At the MS1 level, bismuth niobate (BiNbO₄) (C2/c) (remark: doubtful: it includes the strain energy of another functional's geometry) shows a formation energy per atom of -2.17 eV atom⁻¹.
According to PBEsol+DMFT, NiSnSb (Pmn2₁) has a largest paramagnetic-state d-shell local moment at long times of 0.035 μB, a largest instantaneous d-shell magnetic moment of 0.967 μB and a QP mass enhancement of 1.073.
At the PBEsol level, a (100) slab of Zr₃Al₂ (P4₂/mnm) (3.8 Å film) shows an E_vac − EF of 3.94 eV.
According to r2SCAN, Nb₂Co₃Zn₂ (R3̄m) has a volume per atom of 14.0 Å³/atom.
At the rVV10 level, Hf2TiSe4Te2 (C2/m) shows a min. optical phonon freq. at Γ (imag. as negative) of 47.44 cm⁻¹.
At the PET-OMat-S (machine-learned potential) level, CaLa₂Au₆ (P6/mmm) shows a c44 of 13.39 GPa, a largest normal-mode wavenumber at the simulation cell's Brillouin-zone center of 138.8 cm⁻¹, a Voigt-Reuss-Hill Poisson ratio ν_VRH of 0.425, a longitudinal sound speed in the polycrystalline material of 2.584 km/s, a polycrystalline transverse sound velocity of 0.932 km/s and an elastic Debye temperature θD of 108.8 K.
At the PBEsol level, the (110) surface of ZnGa4Al5 (P2/m) (4.1 Å film) shows a nearest-neighbor distance averaged over all atoms of 2.591 Å, a slab thickness between the outermost nuclei of 3.760 Å and a smallest interatomic separation of 2.517 Å.
At the r²SCAN+SOC level, the (11-20) surface of BaCu2Al (R-3m) (12.8 Å film) (remark: doubtful) shows a density of states within about 0.2 eV of the Fermi energy of 0.690 states/eV per atom.
At the LDA level, Al(Zn) (6-fold site) in Cu₂ZnO₄ (R3m) (1 in 4) (remark: doubtful: it includes the strain energy of another functional's geometry) shows a substitution energy of -5.31 eV.
At the r2SCAN level, B(N) (next to 3 Ta and 3 V) in Ta₂NbVN₄ (P6̄m2) (1 in 16) shows a substitution energy of 3.07 eV.
At the SevenNet-l3i5 (machine-learned potential) level, BaCaCuO₃ (C2/m) (remark: without LO-TO splitting) shows a highest phonon wavenumber at q = 0 (without LO–TO splitting) of 489 cm⁻¹.
According to HSE06+D3(BJ), Cuᵢ⁰ in Ga₈Te₃Se₅ (Pm) (32-atom cell) has a computed largest gap near EF of 1.134 eV and a computed highest occupied to lowest unoccupied eigenvalue gap of 0.000 eV.
At the PET-MAD-S 1.6 (machine-learned potential) level, La₃Ru₂Cu₄ (C2/m) shows a volume per atom of 20.7 Å³/atom.
At the MS-PBEl level, Au(Fe) in Cs₄FeO₃ (P1̄) (1 in 4) shows a total spin moment ms of the cell of 11 μB and a maximum atom-resolved spin moment of 3.398 μB.
At the rVV10 level, Ga4SeS3 (Cm) shows a K0 of 34 GPa.
At the PBEsol+DMFT level, Co substituting for Ti in TiO2-II (Pbcn) (25% Co) shows a largest paramagnetic-state d-shell local moment at long times of 0.971 μB and a largest instantaneous d-shell magnetic moment of 1.526 μB.
At the EAM (force field) level, FeCo₂Ni₂ (I4mm) shows a min. optical phonon freq. at Γ (imag. as negative) of 124.6 cm⁻¹.
At the HSEsol level, NbWMo6 (P4/mmm) shows a density of states within about 0.4 eV of the Fermi energy of 0.385 states/eV per atom.
According to MACE-MPA-0 (machine-learned potential), CeIr₂B₂C (I4/mmm) has a volume per atom of 12.8 Å³/atom. As measured, it has a volume of 12.79 Å³/atom (diffraction).
According to PET-OMat-S (machine-learned potential), Mo₂Mn₃Co (R3̄m) has a K0 of 247 GPa.
According to PBEsol, RuIrNi₂Al₄ (R3̄m) (remark: without LO-TO splitting) has a highest phonon wavenumber at q = 0 (without LO–TO splitting) of 346 cm⁻¹.
At the HSE06 level, a thin (100)-oriented layer of FePt₈ (about 8 Å thick ({110} on the underlying cubic axes)) shows a computed VBM–CBM gap of 0.00 eV.
According to TM, B13C2 (R-3m) has a density of states within about 0.4 eV of the Fermi energy of 0.232 states/eV per atom.
According to r2SCAN, a (101̄0) slab of Ca₆PdBi₂ (P6̄2m) (14.5 Å film) has an E_vac − EF of 2.84 eV.
According to r²SCAN+rVV10+SOC, a (100) slab of LaPd₅Ag₂ (I4/mmm) (10.4 Å film) (remark: doubtful: it includes the strain energy of another functional's geometry) has a specific surface energy of 1.60 J m-2.
According to HSE06, a (110) slab of Fr₅Br₂I₃ (C2/m) (20.3 Å film) has a nearest-neighbor distance averaged over all atoms of 3.708 Å, a slab thickness between the outermost nuclei of 19.65 Å and a smallest interatomic separation of 3.415 Å.
At the PBEsol level, Au(Ni) in YRh₂NiSi₂ (Imma) (1 in 6) shows a density of states within about 0.4 eV of the Fermi energy of 0.425 states/eV per atom.
At the PET-OMat-S (machine-learned potential) level, Nb₂CrMn (Fm3̄m) (remark: without LO-TO splitting) shows a highest phonon wavenumber at q = 0 (without LO–TO splitting) of 255 cm⁻¹.
At the GW (G₀W₀@HSE06) level, Cr(Ca) in powellite (calcium molybdate) (1 in 4) shows a computed largest gap near EF of 3.604 eV and a computed highest occupied to lowest unoccupied eigenvalue gap of 3.604 eV. Experimentally, undoped CaMoO4 (I41/a) has a band gap of 3.87 eV (powder, optical band gap).
At the MACE-MPA-0 (machine-learned potential) level, V₃WB₈ (P6/mmm) shows an elastic Debye temperature θD of 933.8 K.
According to r²SCAN+SOC, a (110) slab of Pd₂AuZn (Fm3̄m) (11.0 Å film) has a density of states within about 0.2 eV of the Fermi energy of 0.257 states/eV per atom.
At the LDA level, a (100) slab of Sr₂NiO₃Cl (P4/nmm) (3.8 Å film) shows an E_vac − EF of 5.06 eV.